strontium aluminate (Ama2, no. 40) by r2SCAN+rVV10 => V/N 13.6 Å3/atom [observed: SrAl2O4 (P21): volume = 13.71 Å³/atom (diffraction)]
C3Y4 (I-43d, no. 220) by DFT (r2SCAN) => D_calc 5.322 g/cm^3, average nearest-neighbor distance 2.433 Å, unit-cell parameter a 7.877 Å, Y-site bond length averaged over the 3 nearest neighbours 2.433 Å
Ni3Si2Sr (P6/mmm, no. 191) by DFT (r2SCAN) => formation energy per atom -0.48 eV/atom
Bi2CuO2Y2Zn (P-4m2, no. 115) by DFT (r2SCAN) => D_calc 7.873 g/cm^3, average nearest-neighbor distance 2.501 Å, unit-cell parameter a 3.985 Å, cell parameter along the c axis 10.05 Å, Bi-site bond length averaged over the 4 nearest neighbours 2.746 Å
AlCsSi (P6_3/mmc, no. 194) by DFT-PBEsol => lowest ω_opt(Γ) (< 0 if imaginary) 37.61 cm-1
MoRuTi2 (P4/mmm, no. 123) by SevenNet-0 (machine-learned potential) => elastic modulus C44 31.59 GPa, Poisson's ratio (Voigt–Reuss–Hill average) 0.414, longitudinal sound velocity vl (polycrystalline) 5.740 km s⁻¹, transverse elastic wave velocity in the polycrystal 2.199 km s⁻¹, Debye temperature from elastic constants 299.4 K
HfO6Sb2Sr (R3, no. 146) by DFT-PBEsol => lowest ω_opt(Γ) (< 0 if imaginary) 60.57 cm-1, ε∞ (isotropic average) 4.304, polarization-averaged long-wavelength refractive index 2.075, birefringence (ne − no) -0.092
BSn (R3m, no. 160) by DFT (LDA) => computed band gap Eg 0.00 eV